First-principles data

HoErCF2 (space group P3m1) was studied in HSE06 hybrid DFT (remark: 4f levels left out), where its calculated least direct gap equals 2.16 eV. Within HSE06 hybrid DFT, N₂H₆AsF₅ (space group No. 40) is found to have a calculated least direct gap of 6.87 eV and a calculated band gap with spin-orbit coupling of 6.65 eV. MgTe (space group No. 129) was studied in HSE06 hybrid DFT, where its calculated least direct gap equals 2.58 eV, its calculated band gap with spin-orbit coupling equals 2.38 eV and its calculated least direct gap with spin-orbit coupling equals 2.38 eV. When MgTe (F-43m) is measured, the band gap is 3.67 eV (2 K). When MgTe (phase not stated) is measured, the band gap is 3.49 eV. PtSeBr₂ (space group No. 2) was studied in HSE06 hybrid DFT, where its calculated least direct gap equals 1.89 eV, its calculated band gap with spin-orbit coupling equals 1.74 eV and its calculated least direct gap with spin-orbit coupling equals 1.81 eV. Al₂Ca₃As₄ (space group No. 58) was studied in r2SCAN meta-GGA, where its calculated least direct gap equals 1.18 eV. Within r2SCAN meta-GGA, Tl₃LiF₄ (space group No. 31) is found to have a calculated least direct gap of 3.34 eV and a calculated band gap with spin-orbit coupling of 3.03 eV. Within HSE06 hybrid DFT, Sr₃SbP (space group No. 62) is found to have a calculated least direct gap of 1.64 eV, a calculated band gap with spin-orbit coupling of 1.56 eV and a calculated least direct gap with spin-orbit coupling of 1.56 eV. CaSnIrO6 (space group P-31c) was studied in r2SCAN meta-GGA, where its calculated least direct gap equals 0.73 eV and its calculated band gap with spin-orbit coupling equals 0.60 eV. V3S5 (space group P1) was studied in HSE06 hybrid DFT, where its calculated least direct gap equals 0.75 eV. Within HSE06 hybrid DFT, C₁₀H₁₀Br₈N₂Sn (space group No. 2) is found to have a calculated least direct gap of 3.32 eV, a calculated band gap with spin-orbit coupling of 3.15 eV and a calculated least direct gap with spin-orbit coupling of 3.25 eV. Within HSE06 hybrid DFT, EuY2Se4 (space group Pnma) is found to have a calculated least direct gap of 1.74 eV. Pu₃AlRb₂O₁₂ (space group No. 166) was studied in HSE06 hybrid DFT, where its calculated least direct gap equals 2.39 eV. C₂₀H₃₀Li₂N₂O₁₂ (space group No. 2) was studied in HSE06 hybrid DFT, where its calculated least direct gap equals 3.14 eV and its calculated band gap with spin-orbit coupling equals 3.14 eV. Within GW (G0W0 from r2SCAN), chalcopyrite AlAgS₂ (space group No. 122) is found to have a calculated least direct gap of 3.43 eV, a quasiparticle weight at valence top of 0.78, a quasiparticle weight at conduction bottom of 0.81, a calculated band gap with spin-orbit coupling of 3.42 eV and a calculated least direct gap with spin-orbit coupling of 3.42 eV. As measured, it has a band gap of 3.13 eV (single crystal, room-temperature gap). Within HSE06 hybrid DFT, HgCsCl₃ (space group No. 145) is found to have a calculated least direct gap of 2.44 eV, a calculated band gap with spin-orbit coupling of 2.14 eV and a calculated least direct gap with spin-orbit coupling of 2.41 eV. LiAgV2O4F4 (space group P2/c) was studied in HSE06 hybrid DFT, where its calculated least direct gap equals 3.18 eV and its calculated band gap with spin-orbit coupling equals 3.13 eV.